Simulation summary

## PtO2 [R-3m]
r2SCAN+D4 results
D_calc: 10.47 g/cm^3
formation energy ΔEcp relative to the most competing phases: 68 meV per atom
experiment: PtO2 (phase not stated): density = 10200 kg/m³ (298 K)

## TlPaO3 [Pm-3m, cubic], (310) surface
r2SCAN results
surface formation energy: 0.90 J/m²

## CuGa3As2Te2 [P-4m2, tetragonal]
strained cells' levels (r2SCAN, without spin-orbit coupling) results
electron DP constant: 7.3 eV

## TaPdPt2 [P2_1/m, monoclinic]
r2SCAN results
bulk modulus: 269 GPa

## Ir3Ga3P4 [Im-3m, cubic]
r2SCAN results
atomic volume: 15.2 Å3/atom

## ordered SiTe0.5Se1.5 [C2, monoclinic]
HSE06 results
calculated VBM–CBM gap: 2.57 eV

## CeTiN2 [C2/m, monoclinic]
r2SCAN results
atomic volume: 12.7 Å3/atom

## SrTi2O5 [Cmcm], temperature: 300, carriers: holes, doping: 19
AMSET in r2SCAN with spin-orbit coupling results
AMSET thermopower at 300 K for 10¹⁹ cm⁻³ hole doping: 388 μV K⁻¹

## MgNi4O8 [R-3m, rhombohedral]
r2SCAN+U results
shear modulus G: 74 GPa
E-modulus: 183 GPa

## vanadium dioxyfluoride [Cc, monoclinic]
r2SCAN results
atomic volume: 12.3 Å3/atom

## Th3N2 [P-3m1, trigonal]
r2SCAN results
atomic volume: 20.5 Å3/atom

## EuTa2O6 [Pnma, orthorhombic]
r2SCAN results
shear modulus G: 84 GPa
E-modulus: 210 GPa

## Ba7Hf(BO3)6 [R-3]
r2SCAN results
bulk modulus: 60 GPa

## K5Li2Sr2Te3 [P-3m1, trigonal]
PBEsol results
shear modulus G: 4 GPa
E-modulus: 11 GPa

## KAsS2 [Cc, monoclinic]
r2SCAN+rVV10 results
atomic volume: 27.3 Å3/atom

## Ba2LaAs2Cl [Pmmn], (001) surface
r2SCAN results
surface formation energy: 0.29 J/m²

## 3R-copper aluminum oxide, temperature: 600, doping: 21
r2SCAN's bands with HSE06's correction to the gap (with spin-orbit coupling) results
calculated bandgap including spin-orbit coupling (negative if the bands overlap): 3.48 eV

## Cu2Pa4O11 [C2221]
r2SCAN+U results
formation enthalpy: -3.30 eV per atom

## anti-La2O3-type Mg3Sb2
AMSET without the carriers' screening of phonons (r2SCAN's bands fitted to HSE06's, with spin-orbit coupling) results
POP share of the total electron scattering rate at 300 K (pure crystal): 95 %
AMSET n-type PF_best/PF_worst at 300 K and the optimal doping for the best axis: 1.0
maximum n-type power factor along the best axis at 300 K (AMSET): 21.9 μW/(cm K²)
n-type electrical conductivity from AMSET at a carrier density of 10¹⁹ cm⁻³ and T = 300 K: 253 S/cm
electron mobility at n = 10¹⁹ cm⁻³ and 300 K (AMSET): 158 cm² V⁻¹ s⁻¹

## Al2GeO5 [Cmcm, orthorhombic], temperature: 300, carriers: holes, doping: 19
r2SCAN results
effective polar-optical-phonon (POP) energy: 81 meV
longitudinal modulus M passed to AMSET: 362 GPa

## Ca3Pt2Ga2 [Pbcm, orthorhombic]
r2SCAN results
bulk modulus: 68 GPa

## CrGeO3 [P-31m, trigonal]
r2SCAN results
D_calc: 4.61 g/cm^3
formation energy ΔEcp relative to the most competing phases: 24 meV per atom
E_coh per atom: 5.19 eV per atom

## Fe3Al2Si3 [P-4n2, tetragonal]
r2SCAN results
atomic volume: 12.2 Å3/atom
experiment: Fe3Al2Si3 (P-1): volume = 12.54 Å³/atom (293 K, diffraction)

## NaSc2ZrO2N2 [P6_3/mmc, hexagonal]
r2SCAN+rVV10 results
formation enthalpy: -2.63 eV per atom